DFT (r2SCAN) run on B3 AlAs, -2% biaxial strain in the (001) plane (remark: without LO-TO splitting) finished: highest zone-center phonon = 371 cm-1 [expt.: unstrained AlAs (zinc blende, F-43m): highest zone-centre phonon = 363 cm⁻¹ (Raman)]
PBE+U run on CrBSnO5 [P3121] finished: volume = 13.3 Å³/atom
DFT-PBEsol run on MoNbCN [P3m1, no. 156], +2% uniaxial strain along [1-100] finished: lattice constant a = 2.944 Å, lattice constant c = 5.729 Å, density = 8.418 g/cm³, mean distance to the nearest neighbour = 2.193 Å, shortest distance from Nb to its first shell of neighbours = 2.216 Å, longest distance from Nb to its first shell of neighbours = 2.254 Å
GFN1-xTB (tight binding) run on ZrSi4C5 [R3m, no. 160] finished: hole mass (harmonic mean over directions) = 1.292 m_e
PET-MAD-S 1.6 (machine-learned potential) run on ordered Sc0.75In0.25N [P4/mmm, no. 123] finished: lowest optical phonon at the zone centre (negative if imaginary) = 130.0 cm⁻¹
SevenNet-l3i5 (machine-learned potential) run on BiRuO3 [R3c] finished: elastic constant C44 = 54.85 GPa, Poisson's ratio (Hill average) = 0.369, longitudinal speed of sound in a polycrystal = 4.537 km/s, transverse speed of sound in a polycrystal = 2.066 km/s, elastic Debye temperature = 296.3 K
PBE+D3(BJ) run on ordered WS0.75Se1.25 [Pm, no. 6] finished: lattice constant a = 5.592 Å, lattice constant b = 3.229 Å, lattice constant c = 12.54 Å, density = 8.994 g/cm³, mean distance to the nearest neighbour = 2.461 Å, β of the conventional cell = 90.01 °
vdW-DF2 run on wurtzite LiBr finished: volume = 27.0 Å³/atom [expt.: LiBr (Fm-3m): volume = 20.81 Å³/atom (diffraction)]
DFT (LDA) run on rhombohedral LaGaO3 [R-3c], -0.75% uniaxial strain along [0001] (remark: doubtful) finished: hole mass (harmonic mean over directions) = 1.312 m_e
DFT-PBEsol run on beta-Cu2HgI4 [I-42m], +1.2% biaxial strain in the (100) plane finished: volume = 32.1 Å³/atom [expt.: unstrained Cu2HgI4 (I-42m): volume = 32.45 Å³/atom (diffraction)]
PET-OMat-S (machine-learned potential) run on C2Si [P3m1] finished: bulk modulus = 245 GPa
r²SCAN+D4 run on wurtzite InP [P6_3mc, no. 186], -1% uniaxial strain along [0001] (remark: doubtful) finished: mean electronic relative permittivity = 9.224 [expt.: unstrained InP (cubic, F-43m): electronic permittivity = 9.6]
DFT (r2SCAN) run on Ti2PbSrO6 [P4/mmm, no. 123], -1% biaxial strain in the (001) plane finished: volume = 11.9 Å³/atom
PET-OMat-S (machine-learned potential) run on La2GaAl2As [Imm2], +2.4% biaxial strain in the (001) plane finished: volume = 24.7 Å³/atom
PBE+D3(BJ) run on CuAu-ordered GaAlAs2 [P-4m2], -3% uniaxial strain along [100] finished: hole mass (harmonic mean over directions) = 0.178 m_e
optB86b-vdW run on Ta2VSi6 [Fmmm, no. 69] finished: formation energy = -0.36 eV/atom
PBE+D3(BJ) run on zinc-blende CdSe, +1.5% biaxial strain in the (111) plane, other dimensions held finished: energy relative to the unstrained cell = 4.377 meV/atom, mean in-plane stress, positive in tension = 1.656 GPa
LAK run on ScGe2SbS5, two-dimensional (2D) nanosheet finished: hole mass (harmonic mean over directions) = 0.537 m_e
PBE+D3(BJ) run on BiSb3SeTe5 [Cm, no. 8], +1.6% biaxial strain in the (010) plane finished: energy relative to the unstrained cell = 3.567 meV/atom, mean in-plane stress, positive in tension = 1.103 GPa
PBE+D3(BJ) run on VSnSe4 [P-3m1] finished: volume = 22.4 Å³/atom
PBE+D3(BJ) run on MgSn3O4 [Amm2, no. 38], +1.6% biaxial strain in the (001) plane finished: energy relative to the unstrained cell = 3.876 meV/atom, mean in-plane stress, positive in tension = 2.330 GPa
DFT (r2SCAN) run on Ru2WNb2Ta [P4mm, no. 99], +1.5% biaxial strain in the (110) plane finished: density of states within about 0.2 eV of the Fermi level = 0.837 states/eV per atom, energy relative to the unstrained cell = 7.655 meV/atom, mean in-plane stress, positive in tension = 5.148 GPa
hybrid DFT (HSE06) run on Y2O3 [P-3m1, no. 164], on the lattice of La2O3 finished: calculated smallest direct gap = 5.015 eV [expt.: unstrained Y2O3 (Ia-3): band gap = 5.6 eV (approximate value)]
DFT-PBE run on FeMgO2 [Pmmm, no. 47], +0.5% biaxial strain in the (001) plane finished: lattice constant a = 2.986 Å, lattice constant b = 3.111 Å, lattice constant c = 4.266 Å, density = 4.699 g/cm³, mean distance to the nearest neighbour = 2.133 Å, shortest distance from O to its first shell of neighbours = 2.133 Å